MS-PBEl run on tetragonal Pd₅AuSb [P4/mmm] finished: formation energy = -0.27 eV per atom
PET-OMat-S (machine-learned potential) run on U2Cu4Sb5 [I4/mmm] finished: VRH shear modulus G = 31.89 GPa, E_Hill = 84.11 GPa, elastic tensor component C11 = 127.8 GPa, elastic tensor component C12 = 62.63 GPa, elastic tensor component C13 = 56.26 GPa, elastic tensor component C33 = 98.17 GPa
TM run on cubic Ba₂OsCoO₆ [Fm3̄m] (remark: not the ground state) finished: net magnetic moment μ = 0.43 μB/atom
r2SCAN run on RbGaBr6 [P1] (remark: doubtful) finished: harmonic mean of the directional hole effective masses = 3.169 m_0
HSE06 run on Ba2BiTaO6 [R-3], +3.6% shear strain between [1-100] and [0001] finished: computed bandgap energy = 3.57 eV [expt.: Ba2BiTaO6 (R-3): band gap 3.2 eV (film, 40 nm, optical absorption)]
PBEsol+DMFT run on tetragonal MnCu₄Al₅ [P4/mmm], biaxially strained by -0.75% in the (100) plane finished: maximum dynamically screened moment of a d shell in the paramagnetic state = 1.034 μ_B, largest instantaneous d-shell magnetic moment = 2.071 μ_B, m*/m_band = 1.958
PET-OMat-S (machine-learned potential) run on hexagonal YRu₂Zn₃ [P6/mmm] finished: bulk modulus = 120 GPa
rev-vdW-DF2 run on monoclinic Bi₂Sb₂STe₅ [P2/m], biaxially strained by +1.5% in the (001) plane finished: total energy per atom referenced to zero strain = 2.772 meV/atom, ⟨σ∥⟩ (tension positive) = 0.867 GPa